First-principles data

Within MACE-MPA-0 (machine-learned potential), MnCo₂Ni₂ (space group C2/m, monoclinic) is found to have an average volume per atom of 11.3 A^3/atom. In₃WTe₂ (space group I4/mmm, tetragonal) was studied in HSE06, where its average volume per atom equals 29.1 A^3/atom. Within PBEsol, Mn₂As (space group P4/nmm, tetragonal) (ε_[100] = +2%, uniaxial) is found to have an average volume per atom of 13.1 A^3/atom. Experimentally, unstrained Mn2As (P4/nmm) has a volume of 14.86 Å³/atom (diffraction). ThSi2-type YSi₂ (+1.5% (110) biaxial strain) was studied in SCAN+rVV10, where its average volume per atom equals 19.3 A^3/atom. In experiments on unstrained YSi2 (P6/mmm), the volume is 17.53 Å³/atom (diffraction). Within r2SCAN, Mg2GaPN4 (space group Pmn21) is found to have an average volume per atom of 11.0 A^3/atom. W₅Cr (space group P4/mmm, tetragonal) was studied in HSE06, where its average volume per atom equals 15.1 A^3/atom. Within PBEsol, ScInAl₂N₄ (space group P-4m2, tetragonal) is found to have an average volume per atom of 12.5 A^3/atom. Cu₂CdI₄ (space group P-42m, tetragonal) was studied in PET-OMat-S (machine-learned potential), where its average volume per atom equals 34.3 A^3/atom. MnP-type NiGe was studied in WC, where its average volume per atom equals 13.2 A^3/atom. Measurements on it find a volume of 13.40 Å³/atom (diffraction). Within HSE06, SrAuCuSi₂ (space group I-4m2, tetragonal) (ε_[001] = -0.8%, uniaxial) is found to have an average volume per atom of 18.6 A^3/atom. Ba₃Ti₂S₇ (space group I4/mmm, tetragonal) (at a pressure of 0.5 GPa) was studied in r2SCAN, where its average volume per atom equals 24.1 A^3/atom. Within PBEsol, Nb₂Sn (space group Fmmm, orthorhombic) (remark: doubtful: it relaxed to a cell whose proportions differ from the given one's by over 8%) is found to have an average volume per atom of 18.7 A^3/atom. Hf₃Zn₂Ga (space group P-3m1, trigonal) was studied in PET-OMat-S (machine-learned potential), where its average volume per atom equals 18.2 A^3/atom. Rb2CdGeS4 (space group I-4) was studied in AM05, where its average volume per atom equals 29.1 A^3/atom. Within r2SCAN, Sc₂Ge₂S₇ (space group C2/m, monoclinic) is found to have an average volume per atom of 23.3 A^3/atom. Au2S (space group Pn-3m) (+1.6% uniaxial strain along [111]) was studied in HSE06, where its average volume per atom equals 24.9 A^3/atom. When unstrained Au2S (Pn-3m) is measured, the volume is 21.09 Å³/atom (diffraction). Within r2SCAN, Hg6SeTe5 (space group P3m1) is found to have an average volume per atom of 34.6 A^3/atom. Within LDA, RbAlS2 (space group Ama2) is found to have an average volume per atom of 29.1 A^3/atom. TaRh2Al3 (space group P4/mmm) was studied in MACE-MPA-0 (machine-learned potential), where its average volume per atom equals 14.5 A^3/atom. Cd₂Mg₃ZnS₆ (space group Cm, monoclinic) was studied in GAM, where its average volume per atom equals 23.8 A^3/atom. CaCu₂P (space group I-4m2, tetragonal) was studied in HISS, where its average volume per atom equals 18.6 A^3/atom. Within SevenNet-0 (machine-learned potential), Ce₂AuZnSi₂ (space group P-6m2, hexagonal) is found to have an average volume per atom of 21.3 A^3/atom. Within PBEsol, ErPdCu₄ (space group F-43m, cubic) is found to have an average volume per atom of 14.0 A^3/atom. Ge₂SiC (space group Pmm2, orthorhombic) (+3% (001) biaxial strain) was studied in PBEsol (remark: doubtful: the k-mesh, or the interpolation on it, may be too coarse), where its average volume per atom equals 16.4 A^3/atom. Al₄P₃As (space group R3m, rhombohedral) was studied in r2SCAN, where its average volume per atom equals 21.1 A^3/atom. Within HSE12s, Ni3Sn-type MoRh₃ is found to have an average volume per atom of 13.6 A^3/atom. Experimentally, it has a volume of 14.02 Å³/atom (diffraction). Within HSE06, Mg₆AlIn (space group P4/mmm, tetragonal) is found to have an average volume per atom of 21.7 A^3/atom. Cd₂Sc₃InO₈ (space group R-3m, rhombohedral) (-3.6% (0001) biaxial strain) was studied in SevenNet-0 (machine-learned potential), where its average volume per atom equals 13.1 A^3/atom. B2 PdAl (space group Pm-3m, cubic) was studied in vdW-DF3-opt2, where its average volume per atom equals 14.3 A^3/atom. Within r2SCAN, SiC (space group C2/m, monoclinic) (ε_[100] = -3.6%, uniaxial) is found to have an average volume per atom of 10.5 A^3/atom. When unstrained SiC (R3m) is measured, the volume is 10.36 Å³/atom (diffraction). Within PET-OMat-S (machine-learned potential), Y₄HfZrP₆ (space group Cmmm, orthorhombic) is found to have an average volume per atom of 21.0 A^3/atom. TiIrAgGa (space group F-43m) was studied in r2SCAN, where its average volume per atom equals 15.2 A^3/atom.